Computed values

MACE-MPA-0 (machine-learned potential) gives Fe3Pt [I4/mmm] (remark: doubtful: it relaxed to a cell whose proportions differ from the given one's by over 8%) a ΔHf of -0.07 eV/atom.
PET-MAD-S 1.6 (machine-learned potential) gives a neutral Ag-on-Al antisite (AgAl) (site 3 of 4) in AgAl7 [P4/mmm, #123] (32-atom cell, Al-rich) a formation energy E_f of 0.09 eV.
HSE06 predicts that the (101) surface of CoNi5 [P4/mmm] (4.8 Å film) has a calculated band gap Eg of 0.00 eV.
r2SCAN+SOC predicts that Ca5Mg4Y [P4/mmm] has a density of states within about 0.2 eV of the Fermi energy of 1.031 states/eV per atom.
r2SCAN predicts that a Pt-on-Au substitution (PtAu) (8-fold site) in Au3BiMg4 [R-3m, #166] (8.33% Pt) has a unit cell dimension a of 4.642 Å, a unit-cell parameter c of 25.62 Å, a doped-site bond distance d_avg, averaged over the 8 nearest neighbours of 2.788 Å and a per-atom volume change ΔV/V0 of -1.162 %.
MACE-MPA-0 (machine-learned potential) gives CoNiZnZr [F-43m, #216] (remark: without LO-TO splitting) a highest phonon wavenumber at q = 0 (without LO–TO splitting) of 211 1/cm.
PET-OMat-S (machine-learned potential) gives SmTiGe [I4/mmm] an atomic volume of 22.1 Å3/atom. In the lab, it shows a volume of 21.49 Å³/atom (diffraction).
BEEF-vdW gives a CuGaLa(10-10) slab [P-62m, #189] (12.2 Å film) (remark: doubtful: it includes the strain energy of another functional's geometry) a surface energy of 0.99 J m⁻².
HSE06 gives Zr substituting for Y in CrB-type YSi [Cmcm] (1 in 16) a substitution energy E_sub of 0.21 eV.
HSE06 gives the (100) surface of AgNbSe3 [Cmcm] (5.2 Å film) a work function of 5.66 eV.
r2SCAN gives a Hf-on-Zr substitution (HfZr) in Rh3Zn2Zr [P-3m1, #164] (1 in 6) a unit cell dimension a of 4.367 Å, a unit-cell parameter c of 10.65 Å, a doped-site bond distance d_avg, averaged over the 14 nearest neighbours of 2.858 Å and a per-atom volume change ΔV/V0 of -0.169 %.
PBEsol gives In substituting for Si (next to 1 Si and 3 Sn) in Si2GeSn [R-3m] (1 in 16) a density of states within about 0.4 eV of the Fermi energy of 0.110 states/eV per atom.
r2SCAN+rVV10 gives an As-on-Se substitution (AsSe) (next to 3 Sb) in Ge2Sb4Se3Te5 [Cm, #8] (1 in 9) a substitution energy E_sub of 0.57 eV.
HSE06 gives the (001) surface of Pd8AuIn2 [C2/m] (12.1 Å film) a density of states within about 0.2 eV of the Fermi energy of 0.355 states/eV per atom.
r2SCAN predicts that corundum-type In2O3 [R-3c] has a calculated widest DOS gap near the Fermi level EF of 1.799 eV and a calculated gap between the highest occupied and lowest unoccupied levels of 1.799 eV. When In2O3 (R-3c) is measured, the optical gap is 3.7 eV (corundum (α)).
optB88-vdW predicts that a Mo2Ta5(001) slab [C2/m, #12] (21.5 Å film) has a calculated band gap Eg of 0.00 eV.
r2SCAN predicts that an Al6CoGe2(10-10) slab [P-62m, #189] (11.5 Å film) has a surface energy of 0.77 J m⁻².
HLE16 predicts that an I-on-Te substitution (ITe) in Cd4MnSe4Te [I-4, #82] (1 in 4) (remark: doubtful: the moment doesn't fit the electron count, so bands are partly filled on this k-mesh) has a net spin magnetic moment per cell of 19.25 μB and a largest local magnetic moment (spin contribution) of 4.497 μB.
PBEsol predicts that FeNbP [Pnma, #62] has a θD from the mean sound velocity of 621.8 K.
BLYP gives a neutral vacant Nb site (VNb) (14-fold site) in GaNb3Ru4 [R-3m, #166] (32-atom cell) a density of states within about 0.4 eV of the Fermi energy of 0.651 states/eV per atom.
LAK gives Ga4S7Sn [Pc, #7] (remark: doubtful: it includes the strain energy of another functional's geometry) a ΔHf of -0.87 eV/atom.
r2SCAN gives Cu3La3Ni [C2/m, #12] a density of states within about 0.4 eV of the Fermi energy of 0.724 states/eV per atom.
PBEsol+D3(BJ) predicts that a NaPSe3(110) slab [C2/m, #12] (12.0 Å film) has an electron affinity of 4.18 eV.
SevenNet-l3i5 (machine-learned potential) gives Hf3O8Si [Immm, #71] a G_VRH of 97.82 GPa, a Young's modulus (Voigt–Reuss–Hill average) of 254.0 GPa, a polycrystalline Poisson's ratio ν (Hill average) of 0.298, an aggregate compressional wave velocity VP of 6.389 km s⁻¹, a polycrystalline shear wave velocity of 3.426 km s⁻¹ and a θD from the mean sound velocity of 504.9 K.